Computed values

[MACE-MPA-0 (machine-learned potential)] ordered CdSiP0.5As1.5 (C2, no. 5): volume = 24 A^3/atom
[DFT-r2SCAN] 3C-silicon carbide: volume = 10 A^3/atom; vs observed: volume = 10.35 Å³/atom (diffraction)
[DFT-PBEsol] PdCuGa4 (P4/mmm, no. 123): volume = 16 A^3/atom
[DFT-PBEsol] MgCa2F6 (P-31m, no. 162): volume = 13 A^3/atom
[vdW-DF3-opt1] ZrPt2S2Te4 (P3m1, no. 156), pressure: 1.5 GPa: volume = 23 A^3/atom
[DFT-PBEsol] Ta5Pt (C2/m, no. 12), biaxially strained by +1.5% in the (100) plane: volume = 17 A^3/atom
[LAK] Hf4PdCu (P4/mmm): volume = 20 A^3/atom
[PET-OMat-S (machine-learned potential)] Sr2IrRuFe2Pb4 (C222, no. 21): volume = 24 A^3/atom
[DFT-r2SCAN] Pt3Rh (Pm-3m), at 4 GPa: volume = 15 A^3/atom
[DFT (LDA)] β-arsenic(III) telluride (R-3m, no. 166): volume = 27 A^3/atom; vs observed: As2Te3 (C2/m): volume = 28.45 Å³/atom (diffraction)
[rev-vdW-DF2] ZnGa2STe2Se (P1, no. 1), biaxially strained by +0.8% in the (100) plane: volume = 27 A^3/atom
[DFT-PBEsol] MoGe (P213): volume = 15 A^3/atom
[DFT (LDA)] SnSeTe (P-3m1), -3% biaxial strain in the (0001) plane: volume = 26 A^3/atom
[DFT-HSE06] Zr2Ge (P4/nmm, no. 129): volume = 20 A^3/atom
[GFN1-xTB (tight binding)] ordered ZrS0.25Se1.75 (P3m1, no. 156) (remark: doubtful: it relaxed to a cell whose proportions differ from the given one's by over 8%): volume = 24 A^3/atom
[PET-OMat-S (machine-learned potential)] Ba2IrZnO6 (Fm-3m), +2% biaxial strain in the (001) plane (remark: not the ground state): volume = 14 A^3/atom